DFT (r2SCAN) run on SiP (silicon monophosphide) [C2/m] finished: calculated band gap = 0.5 eV; vs experimental value: SiP (Cmc21): band gap = 1.71 eV
hybrid DFT (HSE06) run on LiBiO3 [R-3] finished: calculated band gap = 2.6 eV; vs experimental value: LiBiO3 (Pccn): optical gap = 1.8 eV (diffuse reflectance)
r2SCAN+rVV10 run on In₁₆O₁₉F₅ [P1] finished: calculated band gap = 0.0 eV
DFT (r2SCAN) run on Al₄Hg₂BiAg₂SbTe₆ [Pmm2] finished: calculated band gap = 0.1 eV
DD-r2SCANH with spin-orbit coupling run on SnPtO₄ [P2/m] finished: calculated band gap = 1.9 eV
hybrid DFT (HSE06) run on Nb₃ScO₆ [R32] finished: calculated band gap = 1.8 eV
DFT (r2SCAN) run on Bi₂GeO₅ [Cmc2₁] finished: calculated band gap = 3.0 eV; vs experimental value: Bi2GeO5 (orthorhombic, Cmc21): optical gap = 3.35 eV (powder, nanostructure, from absorption edge near 370 nm, nanosheet microflowers, UV-vis diffuse reflectance)
hybrid DFT (HSE06) run on Ba2HfSi2O8 [P4bm] finished: calculated band gap = 6.0 eV
DFT (r2SCAN) run on BiLa₆O₁₂ [R3̄] finished: calculated band gap = 0.0 eV
G0W0 with spin-orbit coupling run on AuTlS [Cmce] finished: calculated band gap = 0.7 eV
hybrid DFT (HSE06) run on Pb8MnTi7O24 [P4mm] finished: calculated band gap = 2.2 eV
hybrid DFT (HSE06) run on PHF₄ (tetrafluorophosphorane) [Pbcm] finished: calculated band gap = 9.6 eV
r2SCANh run on In₂Po₂O₇ [Fd3̄m] finished: calculated band gap = 2.9 eV
r2SCAN+rVV10 run on Ga2Se5 [P21212] finished: calculated band gap = 1.4 eV
DFT (r2SCAN) run on Sc₃O₄ [Pm3̄m] finished: calculated band gap = 0.0 eV
hybrid DFT (HSE06) run on AlNa₅KAs₃ [P1̄] finished: calculated band gap = 1.4 eV